Simulation summary

At the GGA-PBEsol level, MnGa2SiO6 in P-6m2 (on the lattice of MnGa2GeO6) shows a magnetization M of 0.4 μB/atom.
According to PBE+D3, BO2N in Pmm2 (remark: doubtful: it includes the strain energy of another functional's geometry) has a formation energy of -0.7 eV/atom.
At the HSE06+D3(BJ) level, Li2SrCdSb2 in Pmc21 shows a computed E_gap of 1.1 eV.
According to HSE06@PBE, B20 osmium monosilicide has a computed E_gap of 1.0 eV. In the lab, it shows a band gap of 0.34 eV (cubic).
According to GGA-PBEsol, tetragonal tin difluoride has a lattice constant a of 5.067 Å, a lattice parameter c of 8.176 Å, a ρ_calc of 4.959 g/cc, a mean nearest-neighbor separation of 2.131 Å and a shortest Sn–X distance (X any atom) of 2.131 Å. When SnF2 (monoclinic, C2/c) is measured, the density is 4.85 g/cm³.
According to GGA-PBEsol, ordered CdS0.8Se0.2 in I-4m2 has a ρ_calc of 5.016 g/cc, a mean nearest-neighbor separation of 2.539 Å, a lattice constant a of 4.163 Å, a lattice parameter c of 29.38 Å and an average Cd-site bond length (4 nearest neighbors) of 2.548 Å.
At the GGA-PBEsol level, ordered Sn0.1Ge0.6Si0.3 in Cm (uniaxial strain ε = +2.4% along [100]) shows a lattice constant a of 13.63 Å, a unit-cell parameter b of 4.004 Å, a lattice parameter c of 9.879 Å, a ρ_calc of 4.561 g/cc, a mean nearest-neighbor separation of 2.440 Å and a minimum first-shell distance around Ge of 2.413 Å.
According to r2SCAN+rVV10, Li2FeO3 in Cmc21 (remark: doubtful: it includes the strain energy of another functional's geometry) has a formation energy of -1.8 eV/atom.
According to TPSS, a two-dimensional (2D) nanosheet of GeCrTe3 (both in-plane lattice constants changed by +2.4%) has a hole eff. mass (directional harmonic avg.) of 0.253 mₑ, a largest atomic spin magnetic moment of 3.151 μ_B, a strain-induced change in total energy of 10.15 meV atom⁻¹ and an average in-plane stress (tensile positive) of 1.586 N/m.
At the MACE-MPA-0 (machine-learned potential) level, Ba2ZnOsO6 in Fm-3m (P = 3 GPa) shows an atomic volume of 14 Å3/atom.
According to GGA-PBEsol, InGaAl2N4 in P-42m (-0.5% biaxial strain in the (001) plane) has a static dielectric constant ε_0 of 10.
According to WC, InScO3 in C2/m (remark: doubtful: it includes the strain energy of another functional's geometry) has a formation energy of -2.6 eV/atom.
According to HSEsol, zinc-blende GaP in F-43m has a computed E_gap of 2.3 eV. When it is measured, the band gap is 2.25 eV (zincblende, 300 K).
At the PW91 level, zinc monoxide (uniaxial strain ε = +1% along [1-100]) (remark: without LO-TO splitting) shows a highest Γ-point phonon frequency of 535 cm⁻¹. When unstrained ZnO (P63mc) is measured, the highest zone-centre phonon is 551.7 cm⁻¹ (single crystal, 10 K, inelastic neutron scattering).
According to GGA-PBE, a sheet of TiSnF8 (-2% biaxial strain in its plane) has an IP of 10.7 eV.
At the GGA-PBEsol level, In3GaSbBi3 in Pmm2 (uniaxial strain ε = -1% along [100]) shows an atomic volume of 28 Å3/atom.
At the r2SCAN+rVV10 level, CoNi7SiGe7 in Cm shows a computed E_gap of 0.0 eV.
According to GGA-PBEsol, CuAu-ordered Ga2PAs in P-4m2 has a lattice constant a of 3.921 Å, a lattice parameter c of 5.550 Å, a ρ_calc of 4.774 g/cc and a mean nearest-neighbor separation of 2.388 Å.
At the mBJ level, Cu3Sc2AlO6 in C2/m shows a computed E_gap of 2.3 eV.
At the GGA-PBE level, Y4Sb2Te3 in P-43m shows a computed E_gap of 0.0 eV.
According to HSE06@PBE, MgZn2O3 in Cm (Cm ordering, 50% unlike pairs) has a computed E_gap of 3.4 eV. Experiment gives MgZn2O3 (alloy, P63mc) a band gap of 3.99 eV (film, optical transmission).
According to PBE+D3(BJ), NbMoN2Cl2 in P-6m2 has a ρ_calc of 5.464 g/cc, a mean nearest-neighbor separation of 2.299 Å, a lattice constant a of 3.088 Å, a lattice parameter c of 10.59 Å and an average Cl-site bond length (3 nearest neighbors) of 2.501 Å.
According to r²SCAN, antifluorite dimagnesium plumbide has a computed lowest direct bandgap of 0.659 eV.
According to WC, Cd2Mn2O7 in Fd-3m has a computed E_gap of 0.0 eV.